Computed values

formula  space group  case  experiment  theory  remark  result
HfPd  P4/nmm  -  -  r²SCAN  -  density of states within about 0.2 eV of the Fermi level 0.757 states/eV per atom
NaKTe  F4̄3m  -  -  GGA-PBEsol  doubtful  hole mass (harmonic mean over directions) 3.192 m_e
AcCuOTe  P4/nmm  under biaxial strain of +2% in the (001) plane  -  r2SCAN+D4  -  static dielectric constant 18
SrThF₆  Fm3̄m  -  -  GGA-PBEsol  -  volume 25 Å³/atom
Mg₃Cu₂Se₅  R3̄m  -  -  r²SCAN  -  formation energy -0.8 eV/atom
Y₄Au₃Zn  P4/mmm  -  -  HSE  -  density of states within about 0.2 eV of the Fermi level 0.433 states/eV per atom
SrCaMgAsSb  Cmc2₁  -  -  GGA-PBEsol  without LO-TO splitting  highest zone-center phonon frequency 271 cm-1
NaGaAs  C2/m  P = 1.5 GPa  -  HSE12  -  volume 22 Å³/atom
La2Cr2O3Te2  I4/mmm  -  -  r²SCAN  not the ground state  volume 20 Å³/atom
Cs2ZnTiTe4  I-42m  -  -  PET-OMat-S (machine-learned potential)  -  bulk modulus 15 GPa
chalcopyrite CuGaSe₂  -  -  volume 21.76 Å³/atom (293 K, diffraction)  DFT-LDA  -  volume 21 Å³/atom
MoCuAl₂  P4/mmm  -  -  HISS  without LO-TO splitting  highest zone-center phonon frequency 378 cm-1
CdZn₃S₃Se  R3m  -  -  r²SCAN  -  hole mass (harmonic mean over directions) 0.427 m_e
KBaAs  F-43m  -  -  GGA-PBEsol  -  lowest optical phonon at the zone centre (negative if imaginary) 105.8 cm⁻¹; birefringence (extraordinary less ordinary index) 0.000
Sc₃InO  Pm3̄m  -  -  r²SCAN  -  density 5.029 g/cm³; mean distance to the nearest neighbour 2.406 Å; lattice constant a 4.443 Å; mean distance from the In site to its 12 nearest neighbours 3.142 Å
TaS₂H  R3m  -  -  optB88-vdW  -  volume 15 Å³/atom
Zr₂RuZn  P4/mmm  -  -  r²SCAN  doubtful  mean Fermi velocity 3.628 10⁵ m/s
TaNb₂Rh₃  P4/mmm  -  -  r²SCAN  -  density of states within about 0.2 eV of the Fermi level 0.767 states/eV per atom; Drude plasma energy (mean over directions) 7.180 eV; Drude plasma energy (in the basal plane) 7.290 eV; Drude plasma energy (along c) 6.954 eV; resistivity times mean free path, ρλ (mean over directions) 6.364 10⁻¹⁶ Ω m²; resistivity times mean free path, ρλ (in the basal plane) 6.060 10⁻¹⁶ Ω m²
Hf₂TaAu  P4/mmm  -  -  GGA-PBEsol  without LO-TO splitting  highest zone-center phonon frequency 165 cm-1
VTi₂SiC₄  P3m1  -  -  HSE  -  density of states within about 0.2 eV of the Fermi level 0.198 states/eV per atom
ScFe₂In  Fm3̄m  -  -  v2-sregTM  -  density of states within about 0.2 eV of the Fermi level 1.514 states/eV per atom; mean Fermi velocity 1.892 10⁵ m/s; spin polarisation near the Fermi level -66.12 %; largest spin moment on one atom 2.226 μB
Bi₃ScSe₃Te₃  R3m  -  -  vdW-DF-cx  -  mean electron effective mass 0.23 m_e
Nb₅Fe  P4/mmm  ε_biax = +1.6% in the (001) plane, all other strains zero  -  MEAM (force field)  -  energy relative to the unstrained cell 9.958 meV/atom; mean in-plane stress, positive in tension 5.716 GPa
delafossite AgInO₂  R3̄m  uniaxial [112̄0] strain of +2%, laterally clamped  unstrained AgInO2 (α, delafossite, R-3m): band gap 1.9 eV  HSE  -  calculated band gap 1.6 eV
MgB₂S₄  I4/m  -  -  GGA-PBEsol  -  static dielectric constant 14
Mg₂PtSn  P6₃/mmc  -  -  r2SCAN-L  -  density of states within about 0.2 eV of the Fermi level 0.210 states/eV per atom
LuScN2  C2/m  -  -  DFT-LDA  -  density of states within about 0.4 eV of the Fermi level 0.055 states/eV per atom
D019 Ni₃Sn  -  under biaxial strain of -1.6% in the (101̄0) plane  -  r2SCAN+rVV10  -  density of states within about 0.2 eV of the Fermi level 0.549 states/eV per atom; energy relative to the unstrained cell 7.174 meV/atom; mean in-plane stress, positive in tension -5.887 GPa
Zn₂SnTe₄  I4̄  -  -  DFT-LDA  without LO-TO splitting  highest zone-center phonon frequency 200 cm-1
YSeI  Pmmn  -  -  HSE06+D3  -  longest distance from I to its first shell of neighbours 3.027 Å
SnSe  P3m1  under biaxial strain of -2.4% in the (0001) plane  unstrained SnSe (Pnma): band gap 0.9 eV (approximate)  rMS-RPBEl  -  calculated band gap 0.0 eV
Al2B6N5P3  P3m1  -1.5% biaxial strain in the (0001) plane  -  PET-OMAD-S (machine-learned potential)  -  energy relative to the unstrained cell 6.048 meV/atom; mean in-plane stress, positive in tension -7.167 GPa